1. strontium metatantalate (SrTa2O6) (space group No. 62): revPBE+D3 V/N 13 A^3/atom; vs experiment: volume = 13.12 Å³/atom (diffraction)
2. PdErSb (space group No. 216): r2SCAN+rVV10 V/N 23 A^3/atom
3. rubidium calcium fluoride (RbCaF3) (space group No. 221): MS2 V/N 18 A^3/atom; vs experiment: volume = 17.56 Å³/atom (diffraction)
4. Ba2CoWO6 (space group Fm-3m): revPBE V/N 14 A^3/atom; vs experiment: volume = 13.30 Å³/atom (diffraction)
5. beryllium (Be) (space group No. 194): r2SCAN+D3 V/N 8 A^3/atom; vs experiment: volume = 8.11 Å³/atom (diffraction)
6. chalcopyrite copper indium sulfide (space group No. 122): LAK V/N 22 A^3/atom; vs experiment: volume = 21.22 Å³/atom (diffraction)
7. α-Sn2Pd: LAK V/N 24 A^3/atom; vs experiment: volume = 21.37 Å³/atom (diffraction)
8. SrNa2GeS4 (space group No. 161): optB88-vdW V/N 23 A^3/atom; vs experiment: volume = 23.15 Å³/atom (296 K, diffraction)
9. dicalcium cuprate (Ca2CuO3) (space group No. 71): B3LYP V/N 13 A^3/atom; vs experiment: volume = 12.56 Å³/atom (diffraction)
10. Rh2GdSi2 (space group No. 139): r2SCAN+D4 V/N 16 A^3/atom
11. bcc barium: PBE+D3 V/N 60 A^3/atom; vs experiment: volume = 63.44 Å³/atom (300 K, diffraction)
12. tetragonal thallium indium ditelluride (space group No. 140): BLYP V/N 40 A^3/atom; vs experiment: volume = 32.28 Å³/atom (diffraction)